PBE gives monoclinic Gd2OS2 (#14) a calculated least direct gap of 1.85 eV.
HSE06 gives orthorhombic MgBeTe2 (#33) a calculated least direct gap of 3.26 eV.
HSE06 gives orthorhombic BaLu2ZnO5 (#62) a calculated least direct gap of 4.65 eV.
PBEsol predicts that tetragonal Li13Sb3Te2 (#139) has a calculated least direct gap of 1.40 eV.
r2SCANh predicts that trigonal AlSbTe (#157) has a calculated least direct gap of 2.66 eV and a density of 4.07 g/cm³.
HSE06 predicts that monoclinic Al(CO3)(OH) (#9) has a calculated least direct gap of 7.09 eV, a density of 2.35 g/cm³ and an energy above competing phases of 50 meV/atom.
HSE06 predicts that orthorhombic Li2MnOS (#24) has a calculated least direct gap of 3.15 eV.
HSE06 gives hexagonal Lu2N2(CN2)3 (#191) a calculated least direct gap of 4.32 eV.
HSE06 predicts that tetragonal Hf3GeO8 (#121) has a calculated least direct gap of 6.57 eV and a density of 9.44 g/cm³.
Experiment gives MgGa2Se4 (I-4) a band gap of 2.96 eV (defect chalcopyrite-like, tetragonal, powder, 300 K, UV-Vis-NIR diffuse reflectance). HSE06+D3 gives MgGa2Se4 (I-4) a calculated least direct gap of 3.06 eV, a density of 4.70 g/cm³ and an energy above competing phases of 9 meV/atom.
HSE06 gives C4H2S4 (P1) a calculated least direct gap of 1.34 eV.
PBE predicts that tetragonal MnPCl8 (#82) has a calculated least direct gap of 1.39 eV.
r2SCAN+U+rVV10 gives Na3Mn2FeO6 (C2/m) a calculated least direct gap of 1.54 eV.
As measured, AgI (wurtzite, P63mc) has a band gap of 2.8 eV (300 K). r2SCAN gives orthorhombic AgI (#62) a calculated least direct gap of 1.62 eV.
Experimentally, KBiSe2 (alloy, Fm-3m) has a band gap of 0.84 eV (diffuse reflectance). r2SCAN+rVV10 gives KBiSe2 (R-3m) a calculated least direct gap of 1.79 eV.
HSE06 predicts that orthorhombic K5Na3Pt4As8 (#25) has a calculated least direct gap of 0.78 eV.
HSE06 predicts that orthorhombic KSrTiOsO6 (#70) has a calculated least direct gap of 1.84 eV and a density of 6.45 g/cm³.
When CaCd2As2 (P-3m1) is measured, the density is 5.74 g/cm³ (CaAl2Si2 type, X-ray density, X-ray diffraction). HSE06 gives CaCd2As2 (P-3m1) a calculated least direct gap of 0.95 eV and a density of 5.66 g/cm³.
HSEsol gives orthorhombic LiAlS2 (#26) a calculated least direct gap of 4.39 eV, a density of 2.11 g/cm³ and an energy above competing phases of 10 meV/atom.
HSE06 predicts that CaMg3Mn2N4 (P3m1) has a calculated least direct gap of 1.90 eV.
HSE06 gives tetragonal KLuF4 (#123) a calculated least direct gap of 8.79 eV.
As measured, Ru2Si3 (P-4c2) has a band gap of 0.44 eV (tetragonal (high-temperature), high-temperature phase, from resistivity, resistivity vs temperature). HSE06 predicts that tetragonal Ru2Si3 (#116) has a calculated least direct gap of 0.87 eV.
r2SCAN+rVV10 gives Cs2TlSrBr5 (Cmc21) a calculated least direct gap of 3.88 eV.
HSE06 predicts that Zr2Pt2AlSb (Pmn21) has a calculated least direct gap of 1.28 eV.